{"compound": "Sr4P2O", "space_group": "I4/mmm", "system": "lattice fixed to that of Sr4As2O", "method": "DFT (PBE)", "calculated lowest direct band-gap energy E_dir [eV]": 1.342}
{"compound": "HfO2 (hafnia)", "space_group": "P42/nmc", "system": "+1.5% isotropic strain within the (110) plane", "method": "revPBE", "calculated lowest direct band-gap energy E_dir [eV]": 4.597, "experiment": "unstrained HfO2 (monoclinic, P21/c): smallest direct gap = 5.61 eV (powder, 300 K, diffuse reflectance)"}
{"compound": "villiaumite (sodium fluoride)", "system": "external pressure of 4 GPa", "method": "GW (G₀W₀@PBE)", "calculated lowest direct band-gap energy E_dir [eV]": 11.38, "experiment": "NaF (Fm-3m) at ambient pressure: band gap = 11.5 eV"}
{"compound": "tetragonal AgI", "space_group": "P4/nmm", "system": "-1.5% biaxial strain in the (001) plane", "method": "GFN1-xTB (tight binding)", "remark": "doubtful: it relaxed to a cell whose proportions differ from the given one's by over 8%", "calculated lowest direct band-gap energy E_dir [eV]": 2.709, "experiment": "unstrained AgI (wurtzite, P63mc): band gap = 2.8 eV (300 K)"}